First-principles data

At the DFT (r2SCAN) level, SnCs2PCl [P-6m2, #187] shows a density of 3.560 g/cm³, a mean distance to the nearest neighbour of 3.139 Å, a lattice constant a of 4.656 Å, a lattice constant c of 11.20 Å and a mean distance from the Sn site to its 3 nearest neighbours of 2.688 Å.
According to DFT (r2SCAN), the Au-Ag compound AuAg [P-6m2, #187] (remark: doubtful) has a mean Fermi velocity of 13.42 10⁵ m/s.
According to DFT-PBEsol, Zn5S4Se [R3m, #160] has a lattice constant a of 3.825 Å, a lattice constant c of 46.99 Å, a density of 4.467 g/cm³, a mean distance to the nearest neighbour of 2.331 Å, a shortest distance from Se to its first shell of neighbours of 2.395 Å and a longest distance from Se to its first shell of neighbours of 2.436 Å.
According to PET-OMat-S (machine-learned potential), HfGe2SiO8 [C2, #5] (remark: without LO-TO splitting) has a highest zone-center phonon of 1025 cm⁻¹.
According to DFT-PBEsol, NiAlF5 [C2/m] (-1.6% biaxial strain in the (001) plane) has a lattice constant a of 6.936 Å, a lattice constant b of 7.406 Å, a lattice constant c of 3.444 Å, a density of 3.908 g/cm³, a mean distance to the nearest neighbour of 1.799 Å and a shortest distance from Al to its first shell of neighbours of 1.722 Å.
At the MACE-MPA-0 (machine-learned potential) level, HfSnO4 [Cmmm] shows a bulk modulus of 187 GPa.
At the RPBE level, ZrGeO4 [I-4m2, #119] (remark: doubtful) shows a hole mass (harmonic mean over directions) of 5.542 m_e.
According to MACE-MPA-0 (machine-learned potential), MnNiAs2 [P-3m1] (-1.2% biaxial strain in the (0001) plane) (remark: not the ground state; doubtful: it relaxed to a cell whose proportions differ from the given one's by over 8%) has an energy relative to the unstrained cell of 2.912 meV/atom and a mean in-plane stress, positive in tension of -2.397 GPa.
At the DFT (r2SCAN) level, NaMnVF6 (sodium manganese vanadium fluoride) [P42nm, #102] (+1% (001) biaxial strain) shows a magnetic moment of 0.78 μB per atom.
Measurements on unstrained Ni3Fe (Pm-3m) find a volume of 11.14 Å³/atom (diffraction). According to DFT-PBE, the Ni-Fe compound Ni3Fe [Pmmn, #59] (+3% (001) biaxial strain) has a volume of 11.5 Å³ per atom.
At the AM05 level, antifluorite PbMg2 (remark: doubtful) shows a density of states within about 0.2 eV of the Fermi level of 0.122 states/eV per atom.
At the DFT-PBE level, MnInGaO4 (manganese indium gallium oxide) [R3m, #160] (cell parameters taken from CuInGaO4) shows a mean distance to the nearest neighbour of 1.983 Å and a mean distance from the Mn site to its 5 nearest neighbours of 2.092 Å.
According to PET-OMAD-S (machine-learned potential), Zn3S2Te [I-4m2, #119] has an elastic constant C44 of 36.61 GPa, a Poisson's ratio (Hill average) of 0.308, a longitudinal speed of sound in a polycrystal of 4.581 km/s, a transverse speed of sound in a polycrystal of 2.413 km/s and an elastic Debye temperature of 286.9 K.
At the MACE-MPA-0 (machine-learned potential) level, WGeSi [Cm, #8] ([010] axis strained uniaxially by +1%) shows an energy relative to the unstrained cell of 2.061 meV/atom and a uniaxial stress, positive in tension of 4.539 GPa.
According to DFT-PBE, the Lu-Ni-Tl compound LuNiTl4 [Cmcm, #63] has a volume of 25.5 Å³ per atom.
Measurements on LiGaO2 (orthorhombic, Pna21) find a band gap of 5.6 eV. At the HSE06@PBE level, LiGaO2 (lithium gallium oxide) [P41212, #92] shows a calculated band gap of 5.04 eV.
According to EAM (force field), the Ti-Cu-Al compound Ti2CuAl [Pmmm, #47] (+4.5% shear deformation between [001] and [100]) (remark: doubtful: it relaxed to a cell whose proportions differ from the given one's by over 8%) has an energy relative to the unstrained cell of 2.207 meV/atom and a shear stress of 0.938 GPa.
According to DFT-PBE, Li3Te4TaO12 [P1, #1] (-1.5% (001) biaxial strain) has a lattice constant a of 5.589 Å, a lattice constant b of 6.475 Å, a lattice constant c of 8.066 Å, a density of 5.225 g/cm³, a mean distance to the nearest neighbour of 1.915 Å and a shortest distance from Li to its first shell of neighbours of 1.895 Å.
According to DFT-PBE, the Sc-Ru-Pd compound ScRuPd [Imma, #74] has a formation energy of -0.46 eV per atom.
According to DFT (r2SCAN), Au [Fm-3m, #225] (under 2.5 GPa pressure) has a density of states within about 0.2 eV of the Fermi level of 0.268 states/eV per atom and a mean Fermi velocity of 14.28 10⁵ m/s.
At the DFT-PBEsol level, gamma-Zn8Ag5 ([111] axis strained uniaxially by -1.5%) shows a uniaxial stress, positive in tension of -1.186 GPa.
At the DFT-PBE level, ScGaAl2N4 [P2/m] (remark: doubtful: it includes the strain energy of another functional's geometry) shows a formation energy of -1.00 eV per atom.
According to DFT (LDA), ScGaAlN3 (scandium gallium aluminum nitride) [I4mm, #107] (-2% (001) biaxial strain) (remark: doubtful) has an electron effective mass of 0.19 electron masses.
According to DFT-PBEsol, NbCrCSi [R3m, #160] (under biaxial strain of +2% in the (0001) plane, other dimensions fixed) has a calculated band gap of 0.00 eV.
According to HSE06@PBE, HfZrO4 [Pc] (-2.4% biaxial strain in the (001) plane) has a calculated smallest direct gap of 6.155 eV.
According to DFT-PBEsol, HgZn4As3 (mercury zinc arsenide) [P4/mmm, #123] has a density of 7.071 g/cm³, a mean distance to the nearest neighbour of 2.615 Å, a lattice constant a of 4.006 Å, a lattice constant c of 10.05 Å and a mean distance from the Hg site to its 20 nearest neighbours of 3.711 Å.
At the LAK level, Sr2LaNbO6 (strontium lanthanum niobium oxide) [P4/mmm, #123] shows a volume of 16.6 Å³ per atom.
According to DFT (LDA), V2ScN2Br [P-6m2, #187] has a density of states within about 0.2 eV of the Fermi level of 0.697 states/eV per atom.
At the rev-vdW-DF2 level, Ge2Sb2O5 [P-3m1, #164] shows a density of states within about 0.2 eV of the Fermi level of 0.095 states/eV per atom.
Measurements on CdS (P63mc) find a band gap of 2.42 eV (hexagonal). According to GW (G₀W₀@PBE), hexagonal CdS has a calculated band gap of 2.22 eV.
At the PET-OMat-S (machine-learned potential) level, the Y-Hf-Fe compound YHfFe4 [F-43m, #216] (remark: without LO-TO splitting) shows a highest zone-center phonon of 299 cm⁻¹.
According to DFT (r2SCAN), the Sm-Au-Ga compound SmAuGa3 [I-4m2, #119] has a volume of 19.9 Å³ per atom.